1. Bi3SbTe2(11-1) (space group #15): r2SCAN+rVV10 γ_surf 0.30 J/m2
2. InAs (indium arsenide): HSEsol computed electronic band gap 0.42 eV; vs lab value: band gap = 0.36 eV
3. γ-HZr(112): r2SCAN work function 2.90 eV
4. Mo3B2 (molybdenum boride) (space group #127): r2SCAN r2SCAN plasma frequency 5.80 eV, r2SCAN square-wire resistivity ρ (w = 8 nm, T = 300 K) 29.3 μΩ-cm, phonon-limited resistivity at 77 K from the Ziman formula (r2SCAN) 2.14 μΩ-cm, r2SCAN Drude scattering time τ at room temperature 6.7 fs, phonon-limited temperature coefficient of resistivity α (r2SCAN, 300 K) 0.406 % per K, resistivity ratio of the least conductive to the most conductive direction at the r2SCAN level 1.46
5. Na3NbO4 (sodium niobium oxide) (space group #12): HSE06 V/N 12.2 Å^3/atom; vs lab value: volume = 12.16 Å³/atom (20 K, diffraction)
6. GeLa2MgO6 (space group #148): r2SCAN V/N 11.7 Å^3/atom
7. SrTi4O9 (strontium titanium oxide) (space group #85), temperature: 300: Boltzmann equation in the hybrid HSE06 average κ_L at room temperature (HSE06, BTE) 5.31 W/m-K, lattice thermal conductivity along the least conductive direction at room temperature (BTE, HSE06) 2.66 W/m-K, ratio of largest to smallest principal lattice thermal conductivity at room temperature from the phonon Boltzmann equation at the HSE06 level 2.50, average phonon linewidth as a percentage of frequency at room temperature from a BTE calculation at the HSE06 level 1.51 %, wave-like tunneling fraction of κ_L at room temperature from the Boltzmann transport equation with HSE06 8.00 %
8. Sc3MoN4 (space group P-1), temperature: 300: Boltzmann equation in r2SCAN average phonon broadening relative to mode frequency at room temperature from the BTE with the r2SCAN functional 0.79 %
9. intermetallic Ba2Pt3 (space group #164): r2SCAN V/N 34.5 Å^3/atom
10. Na2PtC2 (sodium platinum carbide) (space group #164): r2SCAN+rVV10 calculated density 4.97 g/cm³, atomisation energy per atom 4.85 eV/atom
11. PuIr3B2 (space group P6/mmm): r2SCAN B_0 262 GPa
12. Li2PtO2 (lithium platinum oxide) (space group #71): DD-r2SCANH with spin-orbit coupling computed electronic band gap 4.10 eV
13. In5Bi2Te (indium bismuth telluride) (space group #140), (301) face: r2SCAN+rVV10 γ_surf 0.46 J/m2
14. Y4NiS3 (yttrium nickel sulfide) (space group #13): r2SCAN calculated density 4.91 g/cm³, formation energy with respect to competing phases 28 meV per atom, atomisation energy per atom 5.53 eV/atom, density of states at the Fermi level 0.40 per eV per atom
15. B2Fe4MnP (space group #140): r2SCAN V/N 9.8 Å^3/atom
16. TiVO4 (titanium vanadium oxide) (space group #13): r2SCAN+U largest atomic magnetic moment 0.79 Bohr magnetons, μ_0M_s 0.19 T, energy of the lowest non-ferromagnetic order relative to the ferromagnetic state 2.4 meV per magnetic atom